r2SCAN run on Ga2Te3 (Imm2) finished: bulk modulus B0 = 26 GPa
r2SCAN run on Y12Ni6Ag (Im-3) finished: bulk modulus B0 = 55 GPa
r2SCAN run on Y3C4 (P4/mnc, tetragonal) finished: bulk modulus B0 = 120 GPa
r2SCAN run on Cu2ZnSiSe2S2 (C2, monoclinic) finished: bulk modulus B0 = 78 GPa
r2SCAN run on Zr4TaC5 (I4/mmm, tetragonal) finished: bulk modulus B0 = 249 GPa
r2SCAN run on Mg3WO6 (R3) finished: bulk modulus B0 = 157 GPa
r2SCAN run on Nd2Cd7 (P-3m1, trigonal) finished: bulk modulus B0 = 59 GPa
r2SCAN+U run on Mn24HfSi7O32F16 (Cm, monoclinic) finished: bulk modulus B0 = 114 GPa
r2SCAN run on Gd3BiMo6O24 (P1, triclinic) finished: bulk modulus B0 = 69 GPa
r2SCAN+rVV10 run on indium monoselenide (R-3m, rhombohedral) finished: bulk modulus B0 = 28 GPa [measured: InSe (3-layer polytype, R3m): bulk modulus = 35 GPa (ultrasonic measurement)]
PBEsol run on LaPd2Ga3 (P6/mmm, hexagonal) finished: bulk modulus B0 = 117 GPa
r2SCAN run on W15CoRu48 (Fmm2, orthorhombic) finished: bulk modulus B0 = 330 GPa
r2SCAN+rVV10 run on Rb3CuSe2 (R-3c, rhombohedral) finished: bulk modulus B0 = 19 GPa
r2SCAN+rVV10 run on ScPd8 (I4/mmm, tetragonal) finished: bulk modulus B0 = 183 GPa
r2SCAN+rVV10 run on sodium tetraiodoaluminate (Pnma, orthorhombic) finished: bulk modulus B0 = 11 GPa
r2SCAN run on Ba2YFe3O8 (P4/mmm, tetragonal) finished: bulk modulus B0 = 142 GPa
r2SCAN run on potassium hexachlorostannate (P21/c, monoclinic) finished: bulk modulus B0 = 11 GPa [measured: K2SnCl6 (Fm-3m): bulk modulus = 14.3 GPa]
r2SCAN run on Pd6BeSb2 (P-62m, hexagonal) finished: bulk modulus B0 = 151 GPa
r2SCAN run on RaGd2O4 (Pnma) finished: bulk modulus B0 = 116 GPa
r2SCAN run on CaAu2P4 (Fddd, orthorhombic) finished: bulk modulus B0 = 54 GPa
r2SCAN run on InGaAsP (R3m, rhombohedral) finished: bulk modulus B0 = 68 GPa
r2SCAN+rVV10 run on Mg3CdO4 (P-43m) finished: bulk modulus B0 = 122 GPa
r2SCAN+rVV10 run on BaSbF5 (Pbcm, orthorhombic) finished: bulk modulus B0 = 32 GPa
r2SCAN+U run on ScV2O6 (Cm, monoclinic) finished: bulk modulus B0 = 139 GPa